{"formula": "KLaHfTiO6", "sg": "F-43m", "xc": "DFT (PBE)", "calculated Eg (direct) [eV]": 2.293}
{"formula": "ordered In0.25Ga0.75N", "sg": "Pm", "case": "+2% [010] uniaxial strain", "xc": "GW (G0W0 from PBE)", "calculated Eg (direct) [eV]": 1.491, "experimental value": "In0.25Ga0.75N (alloy, P63mc): band gap = 2.55 eV (film, 105 nm, 295 K, optical transmission)"}